First-principles data

compound & symmetry & case & theory & result & measured \\
\hline
BaSi6N8 & Imm2 & +0.5% biaxial strain in the (100) plane & MACE-MPA-0 (machine-learned potential) & V/N 12.4 Å³ per atom & - \\
InTe & P-6m2 & - & revPBE+D3 & theoretical lowest direct bandgap 0.272 eV & InTe (I4/mcm): band gap = 0.22 eV (polycrystal, optical absorption) \\
tetragonal Ge & I4/mmm & - & SevenNet-0 (machine-learned potential) & V/N 25.2 Å³ per atom & Ge (Fd-3m): volume = 22.63 Å³/atom (diffraction) \\
Ni2In-type Rb$_{2}$S & - & - & SevenNet-l3i5+D3(BJ) (machine-learned potential) & V/N 32.5 Å³ per atom & Rb2S (Fm-3m): volume = 37.31 Å³/atom (diffraction) \\
monoclinic Ga$_{5}$AlP$_{5}$As & Cm & +1% (001) biaxial strain, out-of-plane dimension fixed & HSE06@PBE & theoretical lowest direct bandgap 1.656 eV & - \\
Li2F & P-3m1 & -0.8% uniaxial strain along [11-20] & DFT-PBE & strain-induced change in total energy 0.156 meV per atom; uniaxial tensile stress (negative in compression) -0.540 GPa & - \\
tetragonal ordered Cd$_{0.8}$Hg$_{0.2}$Se & I$\bar{4}$ & - & MACE-MPA-0 (machine-learned potential) & Hill shear modulus 12.71 GPa; VRH-averaged elastic modulus E 34.35 GPa; elastic stiffness constant C$_{11}$ 52.11 GPa; elastic stiffness constant C$_{12}$ 29.53 GPa; elastic stiffness constant C$_{13}$ 33.98 GPa; elastic stiffness constant C$_{33}$ 47.79 GPa & - \\
Mo₂SSeTe₂ & P3m1, No. 156 & under biaxial strain of -1% in the (0001) plane & DFT (LDA) & theoretical electronic band gap 0.22 eV & - \\
alpha-GaN & - & - & optB88-vdW & theoretical electronic band gap 1.70 eV & band gap = 3.4 eV (2H) \\
orthorhombic Sc$_{2}$ZrSiO$_{7}$ & Cmc2$_{1}$ & - & rigid-ion Morse (force field) & V/N 12.1 Å³ per atom & - \\
hexagonal TaMo$_{3}$S$_{8}$ & P$\bar{6}$m2 & -1.5% (0001) biaxial strain, out-of-plane dimension fixed & r²SCAN+D3(BJ) & theoretical electronic band gap 0.00 eV & - \\
orthorhombic NbCr$_{2}$O$_{6}$ & Aea2 & - & PBE+U & largest atomic spin magnetic moment 2.740 Bohr magnetons & - \\